First-principles data

Calculations on orthorhombic Ge2 Ni1 Pd1 in Pmc2_1, no. 26 ((001) plane strained biaxially by -4.5%) with PET-MAD-S 1.6 (machine-learned potential) yield a volume of 14.2 Å³/atom.
Calculations on rhombohedral Dy1 Ir12 Mn16 in R3m, no. 160 with PBE yield a volume of 14.7 Å³/atom.
Calculations on trigonal Mo1 S3 Se1 W1 in P3m1, no. 156 ((0001) plane strained biaxially by +2%) with PBE+D3(BJ) yield a volume of 18.5 Å³/atom.
With PBEsol, we obtain for monoclinic O4 Si1 Sn1 in P2, no. 3 (ε_[010] = +2%, uniaxial) a volume of 14.2 Å³/atom.
Calculations on Ba in Im-3m with r2SCAN yield a volume of 64.8 Å³/atom. Experiment gives it a volume of 62.50 Å³/atom (5 K, diffraction).
Calculations on HfSnO4 in Cmmm with PET-OMat-S (machine-learned potential) yield a volume of 12.7 Å³/atom.
With PBE, we obtain for PbHfO2S in P4/mmm (at 9 GPa) a volume of 16.5 Å³/atom.
Calculations on monoclinic Fe1 Na1 O8 S2 in C2/m, no. 12 with PET-OMat-S (machine-learned potential) yield a volume of 13.1 Å³/atom.
Calculations on tetragonal tantalum dioxide fluoride (TaO2F) in P4/mmm, no. 123 (ε_[001] = -1.2%, uniaxial) with PBE yield a volume of 15.3 Å³/atom.
Calculations on orthorhombic Co1 Ga8 Ge2 Tm3 in Pmmm, no. 47 with PBE yield a volume of 18.9 Å³/atom.
With PET-OMat-S (machine-learned potential), we obtain for trigonal B2 Si1 Ta3 in P-3m1, no. 164 (ε_[0001] = +2.4%, uniaxial) a volume of 13.9 Å³/atom.
Calculations on tetragonal I2 Li4 Pb1 Se2 in P4/mmm, no. 123 with PBEsol yield a volume of 26.9 Å³/atom.
Calculations on orthorhombic Fe1 Li2 O3 in Cmc2_1, no. 36 with PBEsol yield a volume of 10.6 Å³/atom.
With PET-OMat-S (machine-learned potential), we obtain for In4As3Sb in Amm2 a volume of 31.4 Å³/atom.
With r2SCAN, we obtain for trigonal Mo1 N2 V1 in P-3m1, no. 164 a volume of 9.3 Å³/atom.
Calculations on B1 cerium monoantimonide ((001) plane strained biaxially by +2%) with PBEsol yield a volume of 31.8 Å³/atom.